Simulation summary

Within DD-r²SCANH, CoSnF6 [R-3] is found to have a largest spin moment on one atom of 2.784 μB.

wolframite-type nickel tungstate (+1.5% biaxial strain in the (010) plane, other dimensions held) was studied in r²SCAN+rVV10 (remark: not the ground state), where its largest spin moment on one atom equals 1.686 μB, its energy relative to the unstrained cell equals 6.084 meV/atom and its mean in-plane stress, positive in tension equals 5.959 GPa. In experiments on unstrained NiWO4 (P2/c), the ordered moment is 2.25 μB (single crystal, for Ni, single-crystal neutron diffraction).

PbRuTeO6 [P312, no. 149] (at 2.5 GPa) was studied in GGA-PBEsol, where its largest spin moment on one atom equals 1.167 μB.

Within r²SCAN+rVV10, CuMn2As2O8 [P-1, no. 2] (on the lattice of CuZn2As2O8) is found to have a largest spin moment on one atom of 4.267 μB.

Within PBEsol+SOC, Li2CrOBr5 [Cm, no. 8] is found to have a largest spin moment on one atom of 1.024 μB and a largest orbital moment on one atom, in size of 0.017 μB.

Within WC, copper metavanadate (CuV2O6) [P-1, no. 2] is found to have a largest spin moment on one atom of 0.550 μB. In the lab, it shows an ordered moment of 0.72 μB (triclinic, for Cu, 0 K, powder neutron diffraction with NMR extrapolation).

NiPtO3 [R-3] was studied in r2SCAN meta-GGA, where its largest spin moment on one atom equals 1.622 μB.

Within GGA-PBEsol, Li3GdAs2 (lithium gadolinium arsenide) [P-3m1, no. 164] is found to have a largest spin moment on one atom of 6.963 μB.

Within GGA-PBEsol, intermetallic ReFe2In [Fm-3m, no. 225] (remark: doubtful: a reported test of magnetic order or of stability may not show what is said of it) is found to have a largest spin moment on one atom of 1.124 μB.

Within r2SCAN meta-GGA, Cd2MnSe3 [P63mc] (on the lattice of Cd2MnS3) is found to have a largest spin moment on one atom of 4.371 μB.

CsErS2 (cesium erbium sulfide) [R-3m, no. 166] (+1.2% biaxial strain in the (0001) plane) was studied in HSE06 hybrid DFT, where its largest spin moment on one atom equals 2.961 μB.

Cs3CuF6 (cesium copper fluoride) [P-1, no. 2] (at 6 GPa) was studied in GGA-PBEsol, where its largest spin moment on one atom equals 1.117 μB.